First-principles data

At the DFT (r2SCAN) level, KGdSiS4 (space group P21/m) shows a volume per atom of 24.9 A^3/atom.

At the DFT (r2SCAN) level, Ti2Co5GaB2 (space group P4/mbm) shows a volume per atom of 10.4 A^3/atom.

At the r²SCAN+rVV10 level, GeSiS4 (space group P21/c) shows a volume per atom of 24.2 A^3/atom.

According to hybrid DFT (HSE06), Ba2Zn3As2O2 (space group I4/mmm) has a volume per atom of 19.3 A^3/atom.

At the hybrid DFT (HSE06) level, Sc2TeSe2 (space group Immm) shows a volume per atom of 27.0 A^3/atom.

At the DFT (r2SCAN) level, Sc2ZrOs2Cd (space group P4/mmm) shows a volume per atom of 18.6 A^3/atom.

According to r²SCAN+rVV10, PtSe (space group R-3m) has a volume per atom of 19.6 A^3/atom.

According to DFT (r2SCAN), SrZn(CO3)2 (space group R-3) has a volume per atom of 11.6 A^3/atom.

At the DFT (r2SCAN) level, W2Al (space group P-3m1) shows a volume per atom of 15.5 A^3/atom.

According to r²SCANh, Sr8Pt7GeTe8O48 (space group P312) has a volume per atom of 14.0 A^3/atom.

According to r²SCAN+U, Y3VO6 (space group Cmc21) has a volume per atom of 13.4 A^3/atom.

At the r²SCAN+rVV10 level, Sr2AlGe3 (space group Pnma) shows a volume per atom of 25.3 A^3/atom.

At the DFT (r2SCAN) level, Mn6ZnGeN2 (space group P4/mmm) shows a volume per atom of 12.6 A^3/atom.

According to DFT (r2SCAN), NiAl35As36 (space group P-3m1) has a volume per atom of 18.0 A^3/atom.

At the r²SCAN+D4 level, CdSiAsP (space group Cc) shows a volume per atom of 22.3 A^3/atom.

At the r²SCAN+rVV10 level, AgCuCdSiSe4 (space group I-4) shows a volume per atom of 23.6 A^3/atom.

According to DFT (r2SCAN), Hf2ZrNi4Si4 (space group Immm) has a volume per atom of 13.9 A^3/atom.

According to r²SCAN+rVV10, AgAl3As2Se2 (space group P-4m2) has a volume per atom of 23.5 A^3/atom.

According to DFT (r2SCAN), TmAlSi (space group Cmcm) has a volume per atom of 18.8 A^3/atom.

At the DFT (r2SCAN) level, Zr7NbO16 (space group P1) shows a volume per atom of 11.3 A^3/atom.

According to r²SCAN+D4, HfTe5 (space group Cmcm) has a volume per atom of 34.1 A^3/atom. As measured, it has a volume of 32.95 Å³/atom (diffraction).

According to DFT (r2SCAN), Li5Ni7O12 (space group C2) has a volume per atom of 8.4 A^3/atom.

At the r²SCAN+U+rVV10 level, Magnéli phase W18O49 shows a volume per atom of 13.2 A^3/atom. In the lab, W18O49 (P2/m) shows a volume of 13.16 Å³/atom (diffraction).

At the r²SCAN+rVV10 level, CdGaSbTe (space group I212121) shows a volume per atom of 31.5 A^3/atom.